DFT results

With r2SCAN+rVV10, we obtain for ilmenite-type MnGeO3 (space group R-3, rhombohedral) a computed band gap Eg of 2.0 eV.
Calculations on Al12NiCo (space group P-1, triclinic) (+2.4% strain along the [001] axis, no transverse cell relaxation) with DFT-HSE06 yield a computed band gap Eg of 0.0 eV.
With DFT-PBEsol, we obtain for TaNbW6 (space group P4/mmm) (+2% biaxial strain in the (001) plane) a computed band gap Eg of 0.0 eV.
Calculations on Mo5Nb2 (space group C2/m, monoclinic) with DFT-HSE06 yield a computed band gap Eg of 0.0 eV.
Calculations on Ag4Y4Se3STe4 (space group Pm, monoclinic) (strained +5.4% in shear between [001] and [010]) with DFT-r2SCAN yield a computed band gap Eg of 1.7 eV.
With DFT-HSE06, we obtain for PdCs2F6 (space group Fm-3m, cubic) a computed band gap Eg of 4.7 eV.
With HISS+SOC, we obtain for LaPdSi2 (space group Cmcm) (+1.5% biaxial strain in the (001) plane) a computed band gap Eg of 0.0 eV.
With HSE03, we obtain for Li4BaSb2 (space group R-3m, rhombohedral) (strained +6.75% in shear between [0001] and [11-20]) a computed band gap Eg of 0.7 eV.
With DFT-HSE06, we obtain for Cd6MgS7 (space group R3m, rhombohedral) (ε_biax = +1.5% in the (0001) plane, all other strains zero) a computed band gap Eg of 2.3 eV.
Calculations on C14H10P4 (space group P-1, triclinic) with TASK yield a computed band gap Eg of 2.6 eV.
Calculations on AlGaSe3 (space group Cmc2_1, orthorhombic) (+1% uniaxial strain parallel to [001]) with BEEF-vdW (remark: doubtful: it relaxed to a cell whose proportions differ from the given one's by over 8%) yield a computed band gap Eg of 1.1 eV.
Calculations on Pb2GeCl6 (space group C2/m, monoclinic) (fixed Pb2GeBr6 cell) with r2SCAN+rVV10 yield a computed band gap Eg of 2.5 eV.
Calculations on MgSiO3 post-perovskite (-3% (001) biaxial strain) with DFT-HSE06 yield a computed band gap Eg of 7.7 eV. In the lab, unstrained MgSiO3 (enstatite, Pbca) shows a band gap of 8.8 eV (300 K, normal-incidence specular reflectance).
With GW (G0W0@r2SCAN), we obtain for W3MoO12 (space group I4mm) a computed band gap Eg of 1.1 eV.
Calculations on CuTiSiP (space group P4/nmm, tetragonal) (fixed ZrCuSiP cell) with HSE12 yield a computed band gap Eg of 0.0 eV.
Calculations on Pb7Si2C3 (space group P3m1) with DFT-HSE06 yield a computed band gap Eg of 0.0 eV.
Calculations on CoMn4Hf5 (space group P4/mmm, tetragonal) (fixed Hf5Ru4Co cell) with DFT-HSE06 yield a computed band gap Eg of 0.0 eV.
With DFT-HSE06, we obtain for HgSnZnSe3 (space group P3m1) a computed band gap Eg of 0.0 eV.
Calculations on C10H10O4S2 (space group P-1) with HSE06+D3 yield a computed band gap Eg of 3.9 eV.
With DFT-HSE06, we obtain for Mn2AlB2 MAB phase (space group Cmmm) (+1% uniaxial strain along [001]) a computed band gap Eg of 0.0 eV. In experiments on unstrained Mn2AlB2 (Cmmm), the band gap is 0 eV (metallic, no gap).
With DFT-HSE06, we obtain for Pd3IrY2 (space group R-3m, rhombohedral) (4 GPa) a computed band gap Eg of 0.0 eV.
Calculations on Co2LuAs2 (space group I4/mmm, tetragonal) with HSE03 yield a computed band gap Eg of 0.0 eV.
Calculations on VBa2O3 (space group C2/m, monoclinic) with PBEsol+DMFT yield a computed band gap Eg of 2.1 eV.
With rev-vdW-DF2, we obtain for Ge2AlTaO6 (space group R-3, rhombohedral) a computed band gap Eg of 2.2 eV.